Simulation summary

ScIn3Al2N6 (space group P3m1), under uniaxial strain of +3% in the [0001] direction
functional: DFT (PBEsol)
volume per atom: 13.8 Å3/atom

SrSi2 (space group I4/mmm)
functional: DFT (PBE)
frequency of the lowest Γ-point optical mode (negative values denote imaginary frequencies): 154.3 1/cm

AlTa5C6 (space group P-3m1)
functional: DFT (PBE)
density of states within about 0.4 eV of the Fermi energy: 0.275 states/eV per atom

Sb4S3Se3 (space group Pm), under uniaxial strain of +1% in the [010] direction, other dimensions fixed
functional: r²SCAN+D3(BJ)
average nearest-neighbor distance: 2.571 angstrom
distance from sulfur to the closest atom in its first coordination shell: 2.459 angstrom
longest S–X distance (X = first-shell neighbor): 2.704 angstrom

lonsdaleite (C) (space group P63/mmc), +1% biaxial strain in the (0001) plane
functional: DFT (PBEsol)
volume per atom: 5.7 Å3/atom
experiment: unstrained C (P63/mmc): volume 5.66 Å³/atom (diffraction)

CdZn7Te8 (space group R3m)
functional: PET-OMAD-S (machine-learned potential)
K_0: 47 GPa

calcite-type VBO3 (space group R-3c)
functional: DFT (PBE)
stiffness matrix element C13: 118.6 GPa
stiffness matrix element C33: 230.6 GPa
stiffness matrix element C44: 86.31 GPa
maximum atom-resolved spin moment: 1.589 μB
Poisson's ratio (Hill): 0.286
longitudinal acoustic velocity (polycrystalline average): 8.840 km s⁻¹

YFe5 (space group P6/mmm)
functional: WC
density of states within about 0.2 eV of the Fermi energy: 0.903 states/eV per atom
spin polarisation of the electronic states near the Fermi level: 4.49 %
maximum atom-resolved spin moment: 1.981 μB